DFT results

PW91 run on Ti3C2Si MAX phase (remark: doubtful: it includes the strain energy of another functional's geometry) finished: formation energy per atom = -0.89 eV/atom
DFT-PBEsol run on hexagonal YAlO3 [P63/mmc], at 4 GPa finished: theoretical band-gap energy = 3.73 eV
DFT-PBEsol run on CdTaO3 [Pm-3m], on the lattice of HgTaO3 finished: average DOS within approximately ±0.2 eV of the Fermi level = 0.378 states/eV per atom
DFT-PBEsol run on Mo6PbS8 [R-3], -1.5% biaxial strain in the (0001) plane finished: strain energy per atom = 3.882 meV atom⁻¹, mean in-plane normal stress in the tension-positive convention = -2.236 GPa
DFT-PBE run on MgCdZn2O4 [Amm2], +1.5% uniaxial strain along [010] finished: orientationally averaged effective hole mass (harmonic average) = 0.513 mₑ, strain energy per atom = 0.875 meV atom⁻¹, tension-positive uniaxial stress = 1.460 GPa
SevenNet-l3i5 (machine-learned potential) run on ordered Ba0.5Sr0.5HfO3 [Fm-3m] finished: VRH shear modulus G = 97.89 GPa, isotropic Young's modulus in the Voigt–Reuss–Hill (VRH) scheme = 244.2 GPa, stiffness matrix element C11 = 322.5 GPa, stiffness matrix element C12 = 80.02 GPa, stiffness matrix element C44 = 84.81 GPa, Poisson's ratio (Voigt–Reuss–Hill average) = 0.247
DFT-PBEsol run on InCu7O4 [C2/m], -3% biaxial strain in the (001) plane finished: V/N = 13.7 A^3/atom
DFT-PBE run on double perovskite MgLa2TiO6 finished: theoretical band-gap energy = 3.26 eV
DFT-PBEsol run on Li2CrTe2 [P-4m2] finished: theoretical band-gap energy = 0.00 eV
DFT (r2SCAN) run on rock-salt ZrN [Fm-3m], +2.4% biaxial strain in the (001) plane, other dimensions held finished: average distance from each atom to its closest neighbor = 2.294 angstrom, min. N–1NN distance = 2.294 angstrom, d_max from N to its first coordination shell = 2.349 angstrom
HSE06@PBE run on Pb2BiTaO6 [Amm2], +1.6% biaxial strain in the (001) plane finished: theoretical band-gap energy = 2.76 eV
DFT (r2SCAN) run on HfWN2 [P-6m2], -1.5% uniaxial strain along [1-100] finished: lattice parameter a = 3.119 angstrom, unit-cell parameter c = 10.30 angstrom, density = 14.78 g/cc, average distance from each atom to its closest neighbor = 2.187 angstrom, min. W–1NN distance = 2.159 angstrom, d_max from W to its first coordination shell = 2.254 angstrom
PET-MAD-S 1.6 (machine-learned potential) run on V [Im-3m], at 1.5 GPa finished: V/N = 13.3 A^3/atom [experiment: V (Im-3m) at ambient pressure: volume = 13.73 Å³/atom (diffraction)]
WC run on delta-NbN (remark: without LO-TO splitting) finished: highest Γ-point phonon frequency = 401 cm-1
DFT (LDA) run on FeSe [P4/nmm], -0.5% biaxial strain in the (001) plane (remark: doubtful) finished: theoretical band-gap energy = 0.00 eV
DFT-PBEsol run on CaTaB4C4 [P4/m] finished: formation energy per atom = -0.12 eV/atom